Simulation summary

MACE-MPA-0 (machine-learned potential) predicts that Fe₃In [Pm3̄m] has an E_f of 0.19 eV/atom.
DFT-r2SCAN gives Ti₃Ir₂Si₃ [P6̄2m] an E_f of -0.78 eV/atom.
BLYP predicts that GaAlPSb [Pmm2] has an E_f of -0.43 eV/atom.
DFT-r2SCAN predicts that Zr₃Se₂S [R32] has an E_f of -1.65 eV/atom.
DFT (LDA) predicts that TaRu₂Ti [Fm3̄m] has an E_f of -0.53 eV/atom.
mBEEF gives YTlGeBr₆ [P312] an E_f of -1.46 eV/atom.
SevenNet-0 (machine-learned potential) gives RbNaZnS₂ [C2/c] an E_f of -1.03 eV/atom.
MACE-MPA-0 (machine-learned potential) gives InPd [P6₃/mmc] an E_f of -0.43 eV/atom. As measured, InPd (Pm-3m) has a formation enthalpy of -122.8 kJ/mol (powder, 320 K, liquid-tin solution calorimetry).
DFT (LDA) predicts that Ba₂SrSb₂ [P3̄m1] has an E_f of -1.04 eV/atom.
DFT-r2SCAN gives La2PtSe [R-3m] an E_f of -1.73 eV/atom.
SevenNet-0 (machine-learned potential) gives SnSi3CGe3 [Pm] an E_f of 0.30 eV/atom.
DFT-PBEsol predicts that Cu₄TiTe₃S [Cm] has an E_f of -0.34 eV/atom.
DFT-HSE06 gives SnGe₃Si₆ [I4̄m2] an E_f of 0.06 eV/atom.
DFT-PBEsol predicts that HfV₃Al₂C₂ [P3m1] has an E_f of -0.56 eV/atom.
optB88-vdW predicts that Ag₂SnGeTe₄ [Fmm2] has an E_f of -0.02 eV/atom.
r2SCAN+D3(BJ) predicts that Zr2C [P-31m] has an E_f of -0.66 eV/atom.
RPA@r2SCAN predicts that CuAu-ordered copper aluminum disulfide has an E_f of -1.10 eV/atom.
optB88-vdW gives TiRu₂AgAl₂ [Cmmm] (remark: doubtful: it includes the strain energy of another functional's geometry) an E_f of -0.45 eV/atom.
SCAN predicts that PbCdSSe [P63mc] has an E_f of -0.52 eV/atom.
PET-OMat-S (machine-learned potential) predicts that Sr₂Pt₂Cd [Immm] has an E_f of -0.75 eV/atom.
rVV10 predicts that Ba2AuSb [P4/mmm] (remark: doubtful: it includes the strain energy of another functional's geometry) has an E_f of -0.93 eV/atom.
SevenNet-0 (machine-learned potential) predicts that CaTiTeO₆ [P312] has an E_f of -2.28 eV/atom.
DFT-HSE06 predicts that MoWSi₄ [Cmmm] has an E_f of -0.46 eV/atom.
DFT-HSE06 gives LaAgGa₆ [P4/mmm] an E_f of -0.38 eV/atom.